* Ba2BiTaO6 (space group R-3), -2% biaxial strain in the (10-10) plane: PET-OMat-S (machine-learned potential) cell volume per atom 15.9 Å^3/atom
* V5Pd (space group P4/mmm), constrained to the Ti5Pd lattice: DFT-PBEsol D(E) averaged from about 0.2 eV below to about 0.2 eV above E_F 1.382 states/eV per atom
* Ga3Al3TeSe2S3 (space group P31m), +2% biaxial strain in the (0001) plane: TASK calculated bandgap energy 2.22 eV
* ZrCdGa2 (space group P4/mmm): DFT-r2SCAN lowest optical-branch frequency at the BZ center (negative for an imaginary mode) 110.4 cm⁻¹
* Ga2AlB3N2P4 (space group Cm): PBEsol+D3(BJ) (remark: doubtful: it includes the strain energy of another functional's geometry) formation energy per atom -0.36 eV atom⁻¹
* TiNbMoCu (space group F-43m): SCAN cell volume per atom 15.5 Å^3/atom
* LaAg2Al2 (space group I4/mmm), external pressure of 6 GPa: LAK cell volume per atom 21.0 Å^3/atom
* zinc tungstate (space group P2/c), -2% strain applied along the [010] axis: AM05 cell volume per atom 10.9 Å^3/atom; vs experiment: unstrained ZnWO4 (P2/c): volume 11.07 Å³/atom (293 K, diffraction)
* ErSeF (space group P4/nmm): HSE12s calculated bandgap energy 0.00 eV
* cesium lead bromide (space group R-3c): TASK calculated bandgap energy 3.40 eV
* Ag2CdZrS4 (space group I-42m): DFT (LDA) cell volume per atom 22.9 Å^3/atom
* MoSi5C6 (space group P3m1): DFT-r2SCAN cell parameter a 3.090 angstrom, lattice constant c 15.62 angstrom, theoretical density 3.968 g/cm^3, average distance from each atom to its closest neighbor 1.897 angstrom
* iodine trichloride (space group P-1), external pressure of 4 GPa: PET-OMAD-S+D3(BJ) (machine-learned potential) lowest optical-branch frequency at the BZ center (negative for an imaginary mode) 65.32 cm⁻¹
* palladium diantimonide (space group Pnnm), +1.2% strain applied along the [010] axis: PET-OMAD-S (machine-learned potential) E(ε) − E(0) 1.064 meV/atom, axial stress under uniaxial loading (tensile positive) 1.249 GPa
* Li6S2Se (space group I4/mmm): DFT-HSE06 formation energy per atom -1.43 eV atom⁻¹
* ordered Mg0.5Zn0.25Cd0.25Te (space group Pm), under biaxial strain of +1.2% in the (001) plane: OFR2 E(ε) − E(0) 1.303 meV/atom, average in-plane stress (tensile positive) 0.758 GPa
* Hf2CSb (space group R-3m): DFT (LDA) cell volume per atom 16.8 Å^3/atom
* PbZn3TeSSe2 (space group Cm): PET-OMat-S (machine-learned potential) G_Hill 15.33 GPa, VRH-averaged elastic modulus E 40.57 GPa, Γ-point frequency of the computational cell's topmost phonon branch 257.6 cm⁻¹, VRH Poisson's ratio 0.323, v_L (polycrystal) 3.239 km s⁻¹, speed of sound (shear waves, polycrystal) 1.657 km s⁻¹
* Zr2TiAu (space group P4/mmm), under biaxial strain of -0.8% in the (100) plane: DFT-r2SCAN lattice constant c 8.016 angstrom, theoretical density 8.923 g/cm^3, average distance from each atom to its closest neighbor 2.991 angstrom, minimum distance from Au to its nearest neighbors 2.986 angstrom, longest center-to-vertex distance in the Au coordination polyhedron 3.175 angstrom, (100) out-of-plane strain 0.783 %
* Be3Cd3Se2Te4 (space group P3m1): AM05+U cell volume per atom 26.3 Å^3/atom
* Rb2TeBrCl5 (space group Cm): DFT-r2SCAN average high-frequency dielectric constant 3.240, n_avg (long-wavelength limit, mean over directions) 1.800
* K2YBiSe4 (space group P2/m): DFT-r2SCAN static relative permittivity 19.8
* NaCa2AsO (space group P4/mmm): SOGGA electron effective mass 0.20 m_e
* NaHf2N3 (space group P-3m1), under biaxial strain of +0.5% in the (0001) plane: DFT-PBEsol E(ε) − E(0) 0.808 meV/atom, average in-plane stress (tensile positive) 2.364 GPa
* SrBi2S4 (space group Cmcm): DFT-PBEsol G_Hill 25.19 GPa, VRH-averaged elastic modulus E 66.39 GPa, VRH Poisson's ratio 0.318, v_L (polycrystal) 4.007 km s⁻¹, speed of sound (shear waves, polycrystal) 2.071 km s⁻¹
* NbCu3 (space group P4/nmm): DFT-HSE06 lowest optical-branch frequency at the BZ center (negative for an imaginary mode) 58.66 cm⁻¹
* Cu6SnWSe4S4 (space group Imm2): PET-MAD-S 1.6 (machine-learned potential) (remark: without LO-TO splitting) maximum zone-center phonon frequency (no LO-TO splitting) 413 cm⁻¹
* CsRb3AuI2Cl (space group Pm): DFT-r2SCAN average distance between Rb and its 6 nearest neighbours 3.575 angstrom, average distance between Cs and its 6 nearest neighbours 3.668 angstrom
* hcp Au (space group P63/mmc), +0.5% uniaxial strain along [11-20]: r2SCAN+D3(BJ) cell volume per atom 17.3 Å^3/atom; vs experiment: unstrained Au (P63/mmc): volume 17.77 Å³/atom (diffraction)
* Ir8PdPt (space group P4/m): DFT (LDA) cell volume per atom 13.9 Å^3/atom
* WRu3 (space group Pmmn): MACE-MPA-0 (machine-learned potential) G_Hill 151.7 GPa, VRH-averaged elastic modulus E 397.9 GPa, structural energy difference relative to the P63/mmc form 31.31 meV/atom, VRH Poisson's ratio 0.311, v_L (polycrystal) 6.296 km s⁻¹, speed of sound (shear waves, polycrystal) 3.296 km s⁻¹
* BeCdHg3Te5 (space group P1): DFT-r2SCAN cell volume per atom 32.3 Å^3/atom